DFT results

Measurements on unstrained LaCrGe3 (hexagonal, P63/mmc) find a saturation moment per atom of 0.25 μB. We ran revPBE on LaCrGe3 (space group P63/mmc) (-3% biaxial strain in the (0001) plane) and found that its total magnetic moment per atom is 0.25 Bohr magnetons per atom.

When CdZnSeTe (space group P3m1) (+2.25% biaxial strain in the (11-20) plane) is calculated with LAK, the calculated energy band gap is 1.13 eV.

We ran r2SCAN meta-GGA on ordered Ta0.5Nb0.5N (space group Pmma) (uniaxially strained by -0.5% along [010]) and found that its V/N is 10.6 Å³/atom.

When Ge2Sc2Te5 (space group P-3m1) is calculated with DFT-LDA, the effective mass of electrons is 0.57 m0.